First-principles data

Calculations on Ga5PAs3Sb in No. 160 (on the lattice of In5PAs3Sb) with r2SCAN yield a calculated band gap Eg of 0.00 eV.
With DD-PBE0, we obtain for SnPtS3Se in Cm (+1% uniaxial strain along [001]) a calculated band gap Eg of 1.10 eV.
Calculations on magnesium metastannate (MgSnO3) in No. 161 with r2SCAN yield a calculated band gap Eg of 3.18 eV. Experimentally, MgSnO3 (phase not stated) has an optical gap of 3.38 eV (film, direct allowed, spray-deposited from 1:1 Mg:Sn solution, annealed at 500 C, Tauc plot).
Calculations on AuCu2Zn in No. 139 with optB88-vdW yield a calculated band gap Eg of 0.00 eV.
With r2SCAN, we obtain for ZrPdSi in Pnma a calculated band gap Eg of 0.00 eV.
With PBEsol, we obtain for CaTaIr2Al in No. 119 a calculated band gap Eg of 0.00 eV.
With DD-PBE0+SOC, we obtain for Be2Zn3CdS4Te2 in No. 1 a calculated band gap Eg of 2.50 eV.
With HSE12, we obtain for RuRhPtAl3 in Amm2 (+3% biaxial strain in the (001) plane) a calculated band gap Eg of 0.00 eV.
Calculations on Ba2SiGeSe6 in No. 5 with HISS yield a calculated band gap Eg of 2.85 eV.
Calculations on stannite-type copper zinc silicon selenide (on the lattice of Cu2ZnGeSe4) with LDA yield a calculated band gap Eg of 0.30 eV. In experiments on unstrained Cu2ZnSiSe4 (wurtz-stannite, Pmn21), the band gap is 2.2 eV (300 K, indirect).
Calculations on In4N2PAs in No. 111 with r2SCAN+rVV10 yield a calculated band gap Eg of 0.00 eV.
With HISS, we obtain for Al3N2P in No. 156 (+4.5% shear strain between [0001] and [11-20]) (remark: doubtful) a calculated band gap Eg of 0.39 eV.
Calculations on LaRu2Zn3 in P6/mmm with HSE06 yield a calculated band gap Eg of 0.00 eV.
With HSE06, we obtain for Mg3CdSe4 in No. 65 (on the lattice of Mg3ZnSe4) a calculated band gap Eg of 1.69 eV.
With HSE06, we obtain for V3Pd2 in No. 139 (on the lattice of V3Au2) a calculated band gap Eg of 0.00 eV.
Calculations on Ga5AlSb6 in R3 with HSE06 yield a calculated band gap Eg of 0.76 eV.
With DD-PBE0, we obtain for chalcopyrite copper aluminum diselenide in No. 122 a calculated band gap Eg of 2.10 eV. Experiment gives CuAlSe2 (I-42d) a band gap of 2.74 eV (single crystal, 77 K, photoreflectance A exciton).
With HSEsol, we obtain for FrK4Br5 in No. 71 (+3.6% uniaxial strain along [010]) a calculated band gap Eg of 5.12 eV.
Calculations on AlIrZn2 in No. 119 with WC yield a calculated band gap Eg of 0.00 eV.
With r2SCAN+rVV10, we obtain for Zn4SnGeO8 in No. 216 a calculated band gap Eg of 1.63 eV.
Calculations on monoclinic zinc tungstate (-1.2% uniaxial strain along [001]) with GW (G0W0@HSE06) yield a calculated band gap Eg of 4.90 eV.
With DD-r2SCANH, we obtain for Cs3KPt2H4 in No. 115 a calculated band gap Eg of 3.61 eV.
Calculations on MgZn2CdS2Se2 in No. 6 with HSE06 yield a calculated band gap Eg of 2.52 eV.
With rev-vdW-DF2, we obtain for FeTaTeSe2 in No. 6 (remark: not the ground state) a calculated band gap Eg of 0.00 eV.
With HSE06, we obtain for InFeF6 in No. 2 (-1.5% uniaxial strain along [11-20], other dimensions held) a calculated band gap Eg of 5.11 eV.
Calculations on HfTi2SiC4 in No. 156 with r2SCAN50 yield a calculated band gap Eg of 3.70 eV.
With HSE06, we obtain for ZnTe in F-43m a calculated band gap Eg of 2.25 eV. In the lab, it shows a band gap of 2.26 eV (cubic, 300 K).
With B3PW91, we obtain for Li2RaGeSe4 in No. 121 (+1.6% biaxial strain in the (001) plane, other dimensions held) a calculated band gap Eg of 2.86 eV.
With HISS, we obtain for CoNi3F4Br4 in No. 8 (remark: not the ground state) a calculated band gap Eg of 4.20 eV.
Calculations on Ca4TeSIBr in P2/m with LDA yield a calculated band gap Eg of 0.00 eV.
With HSE06, we obtain for FrCsPb2F6 in No. 225 (-0.8% biaxial strain in the (111) plane) a calculated band gap Eg of 3.88 eV.
With HSE06, we obtain for Sc2In2YN5 in No. 12 a calculated band gap Eg of 2.51 eV.